Computed values

DFT-HSE06 run on ZrTiO4 [Pmma], (100) surface, 9.7 Å film finished: ionization energy = 7.41 eV
HSE06@PBE run on GeSiO4 [C2221], (110) surface, 15.2 Å film finished: ionization energy = 9.62 eV
LAK run on (100) LiC surface [Immm], 7.3-Å-thick slab finished: ionization energy = 6.29 eV
DFT-PBEsol run on Cd5S3SeTe [R3m], (11-20) surface, 4.2 Å film finished: ionization energy = 5.76 eV
HSE06@PBE run on SnSSe [P2/m], 2D sheet, 2 layers thick finished: ionization energy = 6.56 eV
DFT-PBE run on (11-20) SrZn2AsSb surface [P3m1], 6.5-Å-thick slab finished: ionization energy = 3.82 eV
optB88-vdW run on HfPtS2Se2 [Pm], sheet, 2 layers (remark: doubtful) finished: ionization energy = 6.01 eV
DFT-PBEsol run on (11-20) InAlNSb surface [P3m1], 3.9-Å-thick slab finished: ionization energy = 5.15 eV
DFT-PBEsol run on (11-20) SrInAl2Sb surface [P3m1], 4.5-Å-thick slab finished: ionization energy = 4.01 eV
PW91+U run on (11-20) wurtzite ZnS surface, 5.8-Å-thick slab finished: ionization energy = 6.52 eV [experiment: ZnS (phase not stated): ionisation energy 7.5 eV]
HSE06@PBE run on (111) Cs2SnI6 surface [Fm-3m], 13.9-Å-thick slab finished: ionization energy = 6.36 eV [experiment: Cs2SnI6 (Fm-3m): ionisation energy 5.94 eV (powder, 300 K, UPS)]
DFT (LDA) run on WMoSTe3 [C2/m], 2D sheet, 2 layers thick finished: ionization energy = 5.35 eV
HSE06@PBE run on (11-20) ZnSiN2 surface [R3m], 7.6-Å-thick slab finished: ionization energy = 6.48 eV
PBEsol+D3(BJ) run on Sb3GaSe4Te2, 2D sheet (remark: doubtful) finished: ionization energy = 4.77 eV
r2SCAN+D3(BJ) run on (0001) 4H-Ge surface, 6.6 Å layer with hydrogen surface passivation finished: ionization energy = 4.77 eV
HSE06@PBE run on beta-Ga2Se3 [Cc], (010) surface, 5.8 Å film finished: ionization energy = 6.10 eV